crystal	symmetry	system	theory	atomic volume [Å³ per atom]	experimental value
monoclinic PbCuAsO4	P2/c	-	r²SCAN+U+rVV10	15.9	-
orthorhombic ZnZrN2	Pna21	-	r²SCAN	13.6	-
HfTa2N	P4/nmm	-	GGA-PBEsol	14.8	-
In3AlSb4	I-42m	-	r²SCAN+rVV10	33.1	-
orthorhombic Tb5Rh2Te2	Cmce	spin-restricted	r²SCAN	26.2	-
tetragonal LiGeBO4	I-4	-	r²SCAN	10.0	volume 9.99 Å³/atom (diffraction)
SmCo9Si4	I4/mcm	-	r²SCAN	12.2	volume 12.45 Å³/atom (diffraction)
NiMnO2F2	P2/c	-	r²SCAN+U	10.1	-
wurtzite ZnSe	-	-	r²SCAN+rVV10	22.4	volume 22.39 Å³/atom (diffraction)
NdBi3O6	R3	-	r²SCANh	16.3	-
cubic Pd5Se8	F-43m	-	r²SCAN	22.2	-
K2CuBr3	Pnma	-	HSE	31.1	-
Ag3GeO4	P-1	-	r²SCAN	15.2	-
monoclinic CuMnO3F	C2/m	-	r²SCAN+U+rVV10	9.4	-
hexagonal Mg3Sn	P63/mmc	-	r²SCAN	22.2	-
Si5O(PO4)6	R-3	-	r²SCAN+rVV10	11.9	-
trigonal CrTiO4(SO4)	P3	-	r²SCAN+U	13.5	-
monoclinic InGa2As3	Cc	-	r²SCAN+rVV10	24.2	-
tetragonal BiOI	P4/nmm	-	rev-vdW-DF2	24.8	volume 24.16 Å³/atom (diffraction)
orthorhombic RbAgHfSe3	Cmcm	-	r²SCAN+rVV10	25.9	-
monoclinic Pt5Se2	C2/c	-	r²SCAN	17.9	-
hexagonal ZrNbNi6	P-6m2	-	r²SCAN	12.4	-
orthorhombic WRh5	Cmmm	-	r²SCAN	14.0	-
cubic Nd3InC	Pm-3m	-	r²SCAN+rVV10	26.7	volume 26.01 Å³/atom (diffraction)